DFT results

Q: What does TPSS give for orthorhombic ordered Hf0.5Ti0.5O2 (space group Pmn2_1) (remark: doubtful: it includes the strain energy of another functional's geometry)?
A: The formation energy from the elements is -3.3 eV/atom.
In experiments on HfTiO4 (orthorhombic alpha-PbO2 type, disordered, Pbcn), the formation enthalpy is -2034 kJ/mol (powder, 298 K, oxide-melt solution calorimetry with tabulated oxide enthalpies).